According to r²SCAN+rVV10, BaAuZn2Pb [I4mm] has a DOS within ~0.2 eV of EF of 0.386 states/eV per atom. At the AM05 level, rhombohedral Hf2GaC [R3m, no. 160] (at 2 GPa) (remark: doubtful: the average over energy may be far from the value at the Fermi level itself, and can even change the other way) shows a DOS within ~0.2 eV of EF of 0.277 states/eV per atom. Measurements on unstrained Ni3Fe (Pm-3m) find an ordered moment of 2.97 μB (for Fe, neutron diffraction). According to rVV10, tetragonal Ni3Fe [I4/mmm, no. 139] (on the lattice of Ni3Sn) has a DOS within ~0.2 eV of EF of 1.142 states/eV per atom, a ⟨vF⟩ of 2.210 10⁵ m/s, a spin polarization around the Fermi energy of -69.41 % and a largest atomic spin magnetic moment of 2.917 μB. At the AM05 level, tetragonal ZrAlNi6 [P4/mmm, no. 123] (on the lattice of ZrCoNi6) shows a DOS within ~0.2 eV of EF of 0.792 states/eV per atom. According to DFT-r2SCAN, tetragonal Ni3Cd [I4/mmm, no. 139] (on the lattice of Ni3Ga) has a DOS within ~0.2 eV of EF of 1.000 states/eV per atom, a ⟨vF⟩ of 2.305 10⁵ m/s, a spin polarization around the Fermi energy of -70.27 %, a Voigt–Reuss–Hill shear modulus of 75.30 GPa, an isotropic Young's modulus in the Voigt–Reuss–Hill (VRH) scheme of 208.7 GPa and a C11 of 365.6 GPa. According to SCAN+rVV10, tetragonal ScPt5Sb [P4/mmm, no. 123] (at 1.5 GPa) has a DOS within ~0.2 eV of EF of 0.183 states/eV per atom. Experiment gives Fe3Pt (Cu3Au type, Pm-3m) an ordered moment of 2.7 μB (for Fe, 4.2 K, atomically ordered). At the PBEsol+SOC level, Fe3Pt [Pm-3n] (spins parallel) shows a DOS within ~0.2 eV of EF of 0.922 states/eV per atom, a largest atomic spin magnetic moment of 2.656 μB and a maximum absolute local orbital moment of 0.090 μB. According to DFT-r2SCAN, trigonal PtCu5In4 [P3m1, no. 156] (on the lattice of PtCu5Al4) has a DOS within ~0.2 eV of EF of 0.299 states/eV per atom. At the DFT-r2SCAN level, orthorhombic LaPtAl2 [Cmcm, no. 63] shows a DOS within ~0.2 eV of EF of 0.760 states/eV per atom. At the HSE06+D3(BJ) level, monoclinic IrSnTe4 [P2/m, no. 10] shows a DOS within ~0.2 eV of EF of 0.268 states/eV per atom. According to SCAN+rVV10, Ba2GaO4 [I4/mmm] has a DOS within ~0.2 eV of EF of 1.246 states/eV per atom. According to DFT-r2SCAN, monoclinic Ca2N2S [C2/c, no. 15] has a DOS within ~0.2 eV of EF of 0.476 states/eV per atom.